Within DFT-PBEsol, SnO (space group Fm-3m, #225) is found to have a calculated band gap of 0.00 eV. Experimentally, SnO (P4/nmm) has a band gap of 0.7 eV. V5Ni (space group Cmmm) (at 1.5 GPa) was studied in DFT-PBEsol, where its volume equals 12.4 Å³ per atom. stannite CuZn$_{2}$InS$_{4}$ (space group I-42m, #121) (uniaxially strained by +0.8% along [110]) was studied in DFT-r2SCAN, where its lowest optical phonon at the zone centre (negative if imaginary) equals 82.70 cm⁻¹. IrRhAl$_{2}$ (space group Cmme, #67) was studied in DFT-PBEsol, where its density of states within about 0.2 eV of the Fermi level equals 0.496 states/eV per atom, its shear modulus (Hill average) equals 74.16 GPa, its Young's modulus (Hill average) equals 199.1 GPa, its Poisson's ratio (Hill average) equals 0.342, its longitudinal speed of sound in a polycrystal equals 5.421 km/s and its transverse speed of sound in a polycrystal equals 2.654 km/s. Within r²SCAN+SOC, ordered Si$_{0.5}$Ge$_{0.125}$Sn$_{0.375}$ (space group Cmm2, #35) is found to have a density of states within about 0.2 eV of the Fermi level of 0.016 states/eV per atom. orthorhombic LaScO$_{3}$ (biaxial ε$_{∥}$ = -0.8%, (001) plane) was studied in GW (G0W0@HSE06), where its calculated band gap equals 6.79 eV. In the lab, unstrained LaScO3 (Pnma) shows a band gap of 6.0 eV (onset of optical conductivity). Within HSEsol, Hf$_{2}$ZrTiO$_{8}$ (space group Cmm2, #35) (biaxial ε$_{∥}$ = -2.4%, (001) plane) is found to have a calculated band gap of 4.46 eV. Within DFT-r2SCAN, Pb$_{2}$Si (space group Imma, #74) is found to have a calculated band gap of 0.00 eV. Sc$_{3}$GaO (space group Pm-3m, #221) was studied in RPA@r²SCAN, where its energy of formation equals -1.56 eV per atom. ZrTiSn$_{2}$C$_{4}$ (space group P3m1, #156) was studied in DFT-HSE06 (remark: doubtful), where its mean electron mass equals 0.50 electron masses. AgInI$_{4}$ (space group I-4, #82) was studied in optB88-vdW, where its calculated band gap equals 2.04 eV. CuHg$_{2}$AlTe$_{4}$ (space group I-42m, #121) was studied in DFT-r2SCAN (remark: without LO-TO splitting), where its top optical phonon equals 292 cm⁻¹. 2H-WSe2 (space group P63/mmc) was studied in DFT-HSE06, where its calculated band gap equals 1.52 eV. Experiment gives it a band gap of 1.32 eV (layered bulk crystal, scanning tunnelling spectroscopy). ZrGeO$_{4}$ (space group I4$_{1}$/amd, #141) (biaxial ε$_{∥}$ = +1%, (001) plane) was studied in DFT-PBEsol, where its energy relative to the unstrained cell equals 2.423 meV/atom and its mean in-plane stress, positive in tension equals 3.242 GPa. Within DFT-r2SCAN, ScZrAl (space group P4/nmm, #129) is found to have a lattice constant a of 3.124 Å, a lattice constant c of 12.90 Å, a density of 4.304 g/cm³ and a mean distance to the nearest neighbour of 2.979 Å. ordered Y$_{2}$Se$_{0.5}$S$_{2.5}$ (space group Cm, #8) was studied in DFT-PBEsol, where its volume equals 25.4 Å³ per atom.